Calculated properties

crystal	symmetry	case	method	result	experiment
MnZnTe₂	Cm	(010)-plane biaxial strain: -0.75%	DFT-LDA	calculated band-gap energy 1.02 eV	unstrained MnZnTe2 (alloy, F-43m): optical gap 2.0 eV (UV-vis-NIR absorption edge)
GeSO3	P21/m	-	DFT-LDA	mh* (harmonic average over directions) 1.549 m₀	-